{"formula": "Al6Si5", "sg": "R-3c", "case": "-1.6% biaxial strain in the (0001) plane", "xc": "DD-RSH-CAM", "computed electronic band gap [eV]": 0.58}
{"formula": "C1 Hf1 N1 Ta1", "sg": "R3m, No. 160", "xc": "r²SCAN", "electronic density of states near the Fermi level (within about 0.2 eV) [states/eV per atom]": 0.287, "average Fermi velocity [10⁵ m/s]": 7.825, "ħω_p (directional average) [eV]": 6.944, "intraband plasma frequency ωp (E ∥ ab) [eV]": 7.623, "c-axis unscreened plasma energy [eV]": 5.334, "ρ0λ averaged over transport directions [10⁻¹⁶ Ω m²]": 9.115}
{"formula": "Ge1 Mg1 N2", "sg": "R3m, No. 160", "xc": "r²SCAN", "remark": "without LO-TO splitting", "highest phonon wavenumber at q = 0 (without LO–TO splitting) [cm^-1]": 837}
{"formula": "Cu1 Ga1 Mg2 Sr1", "sg": "I4mm, No. 107", "xc": "HSE", "electronic density of states near the Fermi level (within about 0.2 eV) [states/eV per atom]": 0.567}
{"formula": "Ga1 Li1 Mg1 Zn2", "sg": "I-4m2, No. 119", "xc": "HSE", "enthalpy of formation [eV atom⁻¹]": 0.00}
{"formula": "W3Rh5", "sg": "Amm2", "xc": "r²SCAN", "computed electronic band gap [eV]": 0.00}
{"formula": "I1 O1 Tl3", "sg": "Pm-3m, No. 221", "xc": "HISS+SOC", "remark": "doubtful: the gap is so narrow that the bands may be crossed or inverted", "computed Eg (direct) [eV]": 0.063}
{"formula": "La2SbAs", "sg": "R-3m", "xc": "GGA-PBEsol", "incompressibility [GPa]": 64}
{"formula": "Ga1 Hf1 Ir1 Mg1", "sg": "F-43m, No. 216", "xc": "RPA@r2SCAN", "enthalpy of formation [eV atom⁻¹]": -0.53}
{"formula": "Cu2 Mg1 Sr1", "sg": "P63/mmc, No. 194", "xc": "r²SCAN", "cell volume per atom [A^3/atom]": 23.0}
{"formula": "Al1 Ba1 Sr1 Zn1", "sg": "R3m, No. 160", "xc": "r²SCAN", "lattice parameter a [Å]": 4.516, "cell length c [Å]": 26.18, "ρ [g/cc]": 3.418, "average nearest-neighbor distance [Å]": 3.028}
{"formula": "Cd2 O4 Sn1", "sg": "Pbam, No. 55", "case": "uniaxially strained by +2.25% along [001], zero transverse strain", "xc": "AM05", "computed electronic band gap [eV]": 0.42}
{"formula": "TiTa2Mo6", "sg": "P-31m", "xc": "PET-OMat-S (machine-learned potential)", "remark": "without LO-TO splitting", "highest phonon wavenumber at q = 0 (without LO–TO splitting) [cm^-1]": 245}
{"formula": "Ba2Cu2Cd2S5", "sg": "C2/m", "case": "+2% uniaxial strain along [001]", "measured": "unstrained Ba2Cu2Cd2S5 (C2/m): band gap 2.21 eV (UV-vis diffuse reflectance)", "xc": "DD-RSH-CAM+SOC", "computed Eg (direct) [eV]": 2.732}
{"formula": "ordered Ga0.6In0.4P0.8Sb0.2", "sg": "Cm, No. 8", "case": "in the unit cell of Ga3In2As4Sb", "xc": "SevenNet-0 (machine-learned potential)", "remark": "without LO-TO splitting", "highest phonon wavenumber at q = 0 (without LO–TO splitting) [cm^-1]": 297}
{"formula": "Ca2 O3 Sc1", "sg": "Immm, No. 71", "xc": "r²SCAN", "lattice parameter a [Å]": 3.270, "cell length b [Å]": 4.667, "cell length c [Å]": 9.931, "ρ [g/cc]": 3.793, "average nearest-neighbor distance [Å]": 2.279}
{"formula": "Rb2KAu3Bi2", "sg": "R-3m", "case": "at 2 GPa", "xc": "GGA-PBEsol", "remark": "doubtful", "static dielectric constant κ": 21.1}
{"formula": "Al3 As2 B1 N2", "sg": "Cm, No. 8", "xc": "SG4", "cell volume per atom [A^3/atom]": 13.8}
{"formula": "Pt1 Ti1 Zn1", "sg": "Cmcm, No. 63", "xc": "r2SCAN+D3(BJ)+SOC", "cell volume per atom [A^3/atom]": 15.1}
{"formula": "ordered Hf0.5Zr1.5ZnIn", "sg": "I4mm, No. 107", "xc": "PET-OMAD-S (machine-learned potential)", "shear sound speed (polycrystalline) [km/s]": 2.292, "Debye temperature from elastic constants [K]": 283.8}
{"formula": "In1 Rh1 Ru1 Ti1", "sg": "F-43m, No. 216", "xc": "GGA-PBEsol", "average Fermi velocity [10⁵ m/s]": 3.370}
{"formula": "Cu2AgVTe4", "sg": "P-42m", "xc": "LDA", "incompressibility [GPa]": 35}
{"formula": "Al3 Fe1 Mn1", "sg": "Cmcm, No. 63", "xc": "LDA+SOC", "electronic density of states near the Fermi level (within about 0.4 eV) [states/eV per atom]": 0.903, "largest local spin magnetic moment μ_spin [Bohr magnetons]": 1.073, "magnitude of the largest atomic orbital magnetic moment [Bohr magnetons]": 0.031}
{"formula": "Al2AsSb", "sg": "I-42d", "xc": "rSCAN", "remark": "doubtful", "me* [m₀]": 0.33}